Computed values

According to PBEsol, fluorite-type PtAl2 has a volume of 17.1 Å³/atom. Experiment gives it a volume of 17.20 Å³/atom (diffraction).

According to TPSS, the scandium gallium aluminum oxide Sc2GaAlO6 (R3, no. 146) has a volume of 10.4 Å³/atom.

According to PET-OMat-S (machine-learned potential), ordered Cd0.375Zn0.625S (Pm, no. 6) has a volume of 22.3 Å³/atom.

According to PBEsol, In3Al3Sb2PAs3 (P31m, no. 157) has a volume of 26.9 Å³/atom.

According to r2SCAN, CoTi (Pm-3m) has a volume of 13.3 Å³/atom.

At the PBE level, the Co-Ag compound CoAg (R-3m, no. 166) shows a volume of 14.6 Å³/atom.

At the PET-OMAD-S (machine-learned potential) level, the tantalum niobium tungsten oxide Ta2NbWO8 (P-1, no. 2) shows a volume of 11.5 Å³/atom.

At the SevenNet-l3i5 (machine-learned potential) level, MnCoBi4 (P2/m) (remark: doubtful: it relaxed to a cell whose proportions differ from the given one's by over 8%) shows a volume of 24.8 Å³/atom.

At the SevenNet-l3i5 (machine-learned potential) level, ordered Hg0.5Zn0.5Se (P3m1, no. 156) shows a volume of 27.1 Å³/atom.

At the r2SCAN level, GeSb2Te4 (R-3m, no. 166) shows a volume of 29.9 Å³/atom.

According to MACE-MPA-0 (machine-learned potential), the lithium oxide Li2O (Fm-3m, no. 225) has a volume of 8.4 Å³/atom. In the lab, it shows a volume of 8.22 Å³/atom (diffraction).

According to PBE, Na4H3F (P4/mmm) has a volume of 13.7 Å³/atom.

At the GFN1-xTB (tight binding) level, ZrSi2N4 (Cc, no. 9) shows a volume of 11.7 Å³/atom.

At the SevenNet-0 (machine-learned potential) level, Ga4AlP4N (Cm, no. 8) shows a volume of 19.1 Å³/atom.

At the WC level, Sc4InGa2AlN8 (Cm, no. 8) shows a volume of 10.7 Å³/atom.

At the r2SCAN+rVV10 level, NaCl-type ThSb shows a volume of 32.0 Å³/atom. Measurements on it find a volume of 31.52 Å³/atom (diffraction).